## FeV [Pm-3m], -2% biaxial strain in the (001) plane
rSCAN results
remark: doubtful
magnetic moment: 0.4 μB per atom
experiment: unstrained FeV (Pm-3m): net moment 0.41 μB/atom (roughly)

## Ba2Ag2SeTeF2 [P4mm]
optB88-vdW results
calculated band gap: 1.3 eV

## CaPt3Al2 [P6/mmm]
hybrid DFT (HSE06) results
remark: doubtful
density of states within about 0.4 eV of the Fermi level: 0.208 states/eV per atom

## SrCaMgAsSb [Cmc2_1]
DFT (PBEsol) results
electron effective mass: 0.28 electron masses

## wurtzite AlN
AFQMC results
cohesive energy: 5.855 eV/atom
experiment: cohesive energy 5.76 eV per atom (heats of formation)

## Ga3AlBAs5 [R3m], on the lattice of Ga3AlBP5
DFT (PBEsol) results
lowest optical phonon at the zone centre (negative if imaginary): 33.51 cm⁻¹

## ZnSiAs2 [R3m], -2% isotropic strain within the (11-20) plane
SCAN results
density of states within about 0.2 eV of the Fermi level: 0.105 states/eV per atom

## LaMo2Si2C [P4/mmm]
PET-OMAD-S (machine-learned potential) results
volume: 16 Å³ per atom

## SrTl2O2 [R-3m]
r2SCAN+rVV10 results
electron effective mass: 0.26 electron masses

## PtCuGa4 [P4/mmm]
WC results
density of states within about 0.2 eV of the Fermi level: 0.316 states/eV per atom

## ZnAl2GeO6 [P-3m1]
BEEF-vdW results
remark: doubtful; without LO-TO splitting
highest zone-center phonon: 893 cm⁻¹

## RbCsMgBr4 [I4mm]
TASK results
remark: doubtful
hole mass (harmonic mean over directions): 2.807 m_e

## AgAlSe2O8 [C2/m]
DFT (PBEsol) results
formation energy: -1.1 eV per atom

## Cu2In2S3Te [C2]
hybrid DFT (HSE06) results
calculated band gap: 1.1 eV

## NiCu5Sn2 [Amm2]
optB86b-vdW results
remark: doubtful: it includes the strain energy of another functional's geometry
formation energy: 0.0 eV per atom

## KAlSbH [R3m], -2% isotropic strain within the (0001) plane
vdW-DF3-opt1 results
calculated smallest direct gap: 2.088 eV